| Crystal | Space group | Case | Theory | E_vac − E_VBM [eV] | experiment |
|---|---|---|---|---|---|
| CaF₂ | - | (111) surface slab, with a thickness of about 13 Å | HSE06@PBE | 9.86 | - |
| Ga₃PSb₂(100) surface | I4̄m2 | 4.2 Å thick film | PBEsol+D3 | 4.78 | - |
| zinc-blende ZnS(110) surface | F4̄3m | 9.6 Å thick film | LDA | 6.28 | ionisation energy = 7.5 eV ((110) face, photoemission) |
| wurtzite GeC | P63mc | (10-10) surface, 16.9 Å film, hydrogen-capped | revPBE+D3(BJ) | 4.27 | - |